Simulation summary

With PET-MAD-S 1.6 (machine-learned potential), we obtain for tetragonal AgAuGa2S4 (I-4) (superlattice with 1/1 periodicity) a volume per atom of 21 Å³ per atom.

With MACE-MPA-0 (machine-learned potential), we obtain for Y2CuAgO4 (P-3m1) (2 + 2 superlattice) a formation energy per atom of -2.5 eV/atom.

With r²SCAN+D4, we obtain for a sheet of SiS2 (two layers, turned 180°, S over S) an electron affinity (EA) of 5.0 eV.

With r²SCAN, we obtain for MAX-phase Ti2GaN a D(E) averaged from about 0.4 eV below to about 0.4 eV above E_F of 0.416 states/eV per atom.

With GGA-PBEsol, we obtain for tetragonal ordered Ta0.5Nb0.5Co3 (P4/mmm) (superlattice with 1/1 periodicity) a D(E) averaged from about 0.4 eV below to about 0.4 eV above E_F of 1.079 states/eV per atom.

With PET-OMAD-S (machine-learned potential), we obtain for hexagonal BaSi2 (P6/mmm) a volume per atom of 24 Å³ per atom. In the lab, BaSi2 (P6/mmm) shows a volume of 26.87 Å³/atom (diffraction).

With LDA, we obtain for tetragonal ordered Hf0.5Ti0.5In0.5Ga0.5 (P4mm) (remark: doubtful: it includes the strain energy of another functional's geometry) a formation energy per atom of -0.4 eV/atom.

With HISS+SOC, we obtain for orthorhombic TaNbPt (Fmmm) a computed band-gap energy of 0.0 eV.

With HSE06+D3(BJ), we obtain for rhombohedral NbSeSH (R3m) (superlattice with 1/1 periodicity) a conduction-band effective mass of 0.59 m0.

With MVS, we obtain for trigonal SnSeS (P3m1) (superlattice with 2/2 periodicity) a harmonic mean of the directional hole effective masses of 1.442 m0.

With HSE, we obtain for orthorhombic Co2NiCuAl2In2 (Pmm2) (superlattice with 1/1 periodicity) a total magnetic moment per atom of 0.3 μB/atom.

Calculations on tetragonal SiSe2 (I-42d) with r²SCAN yield a c44 of 29.22 GPa, a Poisson's ratio (Voigt–Reuss–Hill average) of 0.215, a longitudinal sound velocity v_l (polycrystalline) of 3.502 km s⁻¹, a transverse sound velocity v_t of the polycrystalline aggregate of 2.110 km s⁻¹ and a θ_D from elastic constants of 233.2 K.

Calculations on orthorhombic ordered Ba0.5Ca0.5CuAs0.5Sb0.5 (Pmma) (superlattice with 1/1 periodicity) with r²SCAN yield a crystal density of 5.598 g/cm³, a mean nearest-neighbor separation of 2.728 Å, a cell parameter a of 8.860 Å, a lattice parameter b of 4.398 Å, a c-axis lattice parameter of 7.630 Å and an average distance between Ca and its 12 nearest neighbours of 3.312 Å.

Calculations on orthorhombic Au3InBiSb (Cmme) (superlattice with 2/2 periodicity) with SG4 (remark: doubtful: it includes the strain energy of another functional's geometry) yield a formation energy per atom of 0.0 eV/atom.

Calculations on tetragonal V4MnCrAl2 (P-4m2) (superlattice with 1/1 periodicity) with v2-sregTM yield a computed band-gap energy of 0.0 eV.

With r²SCAN, we obtain for orthorhombic ZrSnO4 (Cmmm) (superlattice with 1/1 periodicity) a conduction-band effective mass of 0.40 m0.

With r²SCAN, we obtain for monoclinic Ba2HFI2 (P21/m) (superlattice with 2/2 periodicity) an average distance between F and its 4 nearest neighbours of 2.698 Å and an average distance between H and its 4 nearest neighbours of 2.717 Å.

Calculations on C11b Cr2Al with RPA@r²SCAN yield a formation energy per atom of -0.1 eV/atom. In experiments on it, the formation enthalpy is -32.7 kJ/mol (C11).

With AM05, we obtain for monoclinic Cs2LaScCd2S6 (C2/m) (superlattice with 1/1 periodicity) a computed band-gap energy of 2.2 eV.

With MACE-MPA-0 (machine-learned potential), we obtain for tetragonal Fe6ScAlN (P4mm) (superlattice with 1/1 periodicity) (remark: doubtful: it relaxed to a cell whose proportions differ from the given one's by over 8%) a formation energy per atom of -0.2 eV/atom.

Calculations on tetragonal Ga4PN2Sb (I-4) with r²SCAN yield a conduction-band effective mass of 0.09 m0.

With GGA-PBEsol, we obtain for TiGeO4 (I41/a) a computed band-gap energy of 2.6 eV.

Calculations on tetragonal HfMn2P2 (I4/mmm) with revTPSS yield a D(E) averaged from about 0.4 eV below to about 0.4 eV above E_F of 0.721 states/eV per atom.

Calculations on orthorhombic Co2PtPdCuSi (Pmm2) (superlattice with 1/1 periodicity) with BEEF-vdW yield a total magnetic moment per atom of 0.5 μB/atom.